Calculated properties

According to B1WC, ordered Si0.3Ge0.7 in R3m has a calculated lowest direct bandgap of 1.256 eV.
According to DFT (LDA), SnZnBeSiAs4 in I-4 has a ΔEf of -0.15 eV atom⁻¹.
At the DFT-HSE06 level, HfPbO3 in R3m (-0.75% biaxial strain in the (0001) plane) shows a calculated VBM–CBM gap of 4.16 eV. Measurements on unstrained HfPbO3 (perovskite, Pbam) find a band gap of 3.4 eV (optical measurement).
According to DFT-HSE06, Li2MgPbSe4 in I-4 (remark: without LO-TO splitting) has a highest optical phonon frequency at Γ of 337 1/cm.
According to DFT-HSE06, Ag2B2SeTe3 in C2 (+1.5% biaxial strain in the (001) plane) has a calculated lowest direct bandgap of 1.846 eV.
According to DFT-r2SCAN, ordered Mg0.8Zn0.2S0.4Te0.6 in Imm2 has a hole effective mass mh* harmonically averaged over directions of 0.595 m₀ and a Γ-point frequency of the computational cell's topmost phonon branch of 356.6 1/cm.
According to PET-OMat-S (machine-learned potential), Co3Ni in Pm-3m (remark: without LO-TO splitting) has a highest optical phonon frequency at Γ of 251 1/cm.
At the DFT-r2SCAN level, InHfSe2 in R-3m shows a ΔEf of -1.08 eV atom⁻¹.
At the DFT-r2SCAN level, SnMoO4 in P213 (+3% biaxial strain in the (001) plane) shows a static εr of 16.6.
According to SG4, Mg2La3In in Cmmm has a ΔEf of -0.25 eV atom⁻¹.
According to DFT-r2SCAN, InCoSi in P21/m (+2% biaxial strain in the (010) plane) has an electronic density of states near the Fermi level (within about 0.2 eV) of 0.518 states/eV per atom, a ΔE vs. the undeformed cell of 8.055 meV per atom and an avg. in-plane stress (+ = tension) of 4.014 GPa.
At the DFT-r2SCAN level, chalcopyrite AlCuTe2 shows a cell volume per atom of 27.4 Å^3/atom.
At the SevenNet-l3i5 (machine-learned potential) level, Mn6Ta3ZrHf2 in Cmmm shows a ΔEf of -0.15 eV atom⁻¹.
At the DFT-r2SCAN level, ordered Sc0.25In0.375Ga0.375N in P3m1 shows a lattice parameter a of 3.400 Å, a c-axis length of 21.89 Å, a density of 5.724 g/cm^3 and an average nearest-neighbor distance ⟨dNN⟩ of 2.030 Å.
According to SevenNet-0 (machine-learned potential), Al5N2As3 in R3m has an elastic tensor component C44 of 33.04 GPa, a VRH Poisson's ratio of 0.353, an empirical-model Hv of 4.334 GPa, a longitudinal wave velocity of the polycrystalline aggregate of 5.841 km s⁻¹, a transverse wave speed cT in a polycrystalline solid of 2.780 km s⁻¹ and a θD from elastic constants of 359.7 K.
According to MACE-MPA-0 (machine-learned potential), GaPtHfLi in F-43m has a longitudinal wave velocity of the polycrystalline aggregate of 4.543 km s⁻¹, a transverse wave speed cT in a polycrystalline solid of 2.269 km s⁻¹ and a θD from elastic constants of 304.1 K.